{"formula": "MnAl6", "sg": "Cmcm", "case": "-2.4% uniaxial strain along [010]", "xc": "DFT-HSE06", "V/N [Å³/atom]": 14.8}
{"formula": "B2SbAs", "sg": "Cm", "case": "+1% [100] uniaxial strain", "xc": "DFT-PBEsol", "V/N [Å³/atom]": 15.8}
{"formula": "Zn3Sb2", "sg": "P-3m1", "xc": "MACE-MPA-0 (machine-learned potential)", "V/N [Å³/atom]": 22.9}
{"formula": "MgZnSe2", "sg": "P4/mmm", "xc": "DFT-PBEsol", "V/N [Å³/atom]": 19.3}
{"formula": "Co2Ag2Cu3", "sg": "Cm", "xc": "HSEsol", "remark": "doubtful", "V/N [Å³/atom]": 13.3}
{"formula": "CaZn2O3", "sg": "Immm", "case": "at 5 gigapascals", "xc": "DFT-r2SCAN", "V/N [Å³/atom]": 11.1}
{"formula": "MgGa2SnN4", "sg": "Pmm2", "xc": "DFT-HSE06", "V/N [Å³/atom]": 12.6}
{"formula": "carbon diselenide (CSe2)", "sg": "Pa-3", "case": "at 0.5 gigapascals", "xc": "SevenNet-l3i5+D3(BJ) (machine-learned potential)", "V/N [Å³/atom]": 28.2}
{"formula": "AgH4WNTe4", "sg": "I-4", "xc": "HSE06+D3", "V/N [Å³/atom]": 21.7}
{"formula": "Os8Al", "sg": "I4/mmm", "xc": "DFT-r2SCAN", "V/N [Å³/atom]": 14.3}
{"formula": "C7H5P", "sg": "Pc", "xc": "r2SCAN+D3(BJ)", "V/N [Å³/atom]": 11.9}
{"formula": "uranium digermanide (UGe2)", "sg": "Cmmm", "case": "(100) plane strained biaxially by +3%", "xc": "DFT-PBEsol", "V/N [Å³/atom]": 19.8}
{"formula": "Pb5SnS5Se", "sg": "Pm", "case": "+2% [100] uniaxial strain", "xc": "DFT-HSE06", "V/N [Å³/atom]": 27.2}
{"formula": "Rh3Au", "sg": "Cmmm", "xc": "DFT (LDA)", "V/N [Å³/atom]": 14.2}
{"formula": "NaCl-type gallium phosphide", "xc": "WC", "V/N [Å³/atom]": 16.6, "measured": "GaP (F-43m): volume 20.24 Å³/atom (diffraction)"}
{"formula": "ZrTi2V", "sg": "P4/mmm", "xc": "DFT-PBEsol", "V/N [Å³/atom]": 17.0}